DFT results

## CaSiO3 (C2/c)
r²SCAN results
atomic volume: 12 Å³ per atom
measured: CaSiO3 (P-1): volume = 13.26 Å³/atom (diffraction)

## tetragonal PdMgBa (P4/nmm)
r²SCAN results
atomic volume: 28 Å³ per atom

## orthorhombic AlCo2Nd (Pmma)
r²SCAN results
mass density: 6.68 g cm⁻³
total DOS at the Fermi energy: 0.614 per eV per atom

## (103) tetragonal Cu2La3Sb4 surface (I-42d)
r²SCAN results
specific surface energy: 0.8 J/m²

## monoclinic CuRb17C18O18N18 (C2)
r²SCAN results
mass density: 3.21 g cm⁻³
decomposition energy ΔE_d (compound minus competing phases): 20 meV per atom
E_coh: 5.09 eV/atom

## (10-12) trigonal SnGe8 surface (P-3)
r²SCAN+rVV10 results
specific surface energy: 1.2 J/m²

## 3R-CuLaO2
r²SCAN results
formation energy: -2.5 eV/atom

## (010) orthorhombic KSi3As3 surface (Pbam)
r²SCAN results
specific surface energy: 0.3 J/m²

## tetragonal GaInN2 (P-4m2)
HSE results
theoretical direct band gap: 0.99 eV
theoretical band-gap energy (incl. SOC): 0.99 eV
measured: In0.5Ga0.5N (alloy, wurtzite, P63mc): band gap = 1.75 eV (film, 295 K, optical absorption)

## ringwoodite (Mg2SiO4)
r²SCAN results
shear modulus μ: 131 GPa
tensile modulus: 321 GPa
measured: shear modulus = 119 GPa (single crystal, Brillouin scattering); Mg2SiO4 (orthorhombic, Pnma): Young's modulus = 201 GPa (293 K, polycrystal average from single-crystal data)

## tetragonal TaCrO4 (P-421m)
r²SCAN results
incompressibility: 236 GPa
measured: TaCrO4 (alloy, P42/mnm): bulk modulus = 181 GPa

## monoclinic Al3CuLi2Ge6N12 (Pc)
r²SCAN results
atomic volume: 11 Å³ per atom

## rhombohedral ZnNiBa2 (R3m)
r²SCAN+rVV10 results
formation energy: -0.1 eV/atom

## Li3Sc2Ir3 (P4/mmm)
r²SCAN results
incompressibility: 76 GPa

## orthorhombic PbTlZr16C8Te6 (Amm2)
GGA-PBEsol results
atomic volume: 18 Å³ per atom

## orthorhombic LuB (Cmcm)
r²SCAN results
incompressibility: 81 GPa

## trigonal Ag2YLu4Na3O10 (P-3m1)
r²SCAN results
mass density: 7.17 g cm⁻³
decomposition energy ΔE_d (compound minus competing phases): 14 meV per atom
E_coh: 5.73 eV/atom

## Mg2Pd5Hg5Te2 (Cmcm)
r²SCAN results
remark: with spin-orbit coupling
decomposition energy ΔE_d (compound minus competing phases): 51 meV per atom

## ScMg2 (P-3m1)
r²SCAN results
incompressibility: 43 GPa

## SmPt2Ge2 (P4/nmm), (112) surface
RPBE results
RPBE-calculated oxygen adsorption energy ΔE_O*: 0.03 eV
RPBE E_ad(CO): -0.81 eV
ΔE_O* − ΔE_CO* from RPBE: 0.84 eV

## trigonal Pt3Ni (P-3m1)
r²SCAN results
formation energy: -0.1 eV/atom

## Cs2SrTaO4F (Cmcm)
r²SCAN results
clamped-ion permittivity ε_∞ computed with the r2SCAN functional: 2.81

## orthorhombic Lu2CaO4 (Pnma)
HSE results
theoretical direct band gap: 5.35 eV
theoretical band-gap energy (incl. SOC): 5.32 eV

## trigonal Ru3Sr6O14 (P3)
r²SCAN+rVV10 results
magnetic moment: 0.0 μB/atom

## (100) orthorhombic Sn2NaI4Br surface (Cmcm)
r²SCAN results
specific surface energy: 0.1 J/m²

## (021) orthorhombic Fe3V2O12As surface (Cmcm)
r²SCAN+U results
remark: may be polar
specific surface energy: 0.9 J/m²

## hexagonal PtYAs (P63/mmc)
r²SCAN results
formation energy: -1.4 eV/atom

## orthorhombic SnRu2Dy2 (Immm)
r²SCAN results
mass density: 10.10 g cm⁻³
decomposition energy ΔE_d (compound minus competing phases): 37 meV per atom
total DOS at the Fermi energy: 0.64 per eV per atom

## orthorhombic AlRe2B2 (Cmmm)
r²SCAN results
magnetic moment: 0.0 μB/atom

## Mg3Zn12GeF32 (C2), (11-1) surface
r²SCAN+rVV10 results
specific surface energy: 0.7 J/m²

## Mg5SeS4 (R3m)
r²SCAN results
magnetic moment: 0.0 μB/atom

## trigonal Mg2CaP2 (P-3m1)
derived from a search for surface states (r²SCAN) results
surface-to-bulk band gap ratio (semilocal DFT): 100 %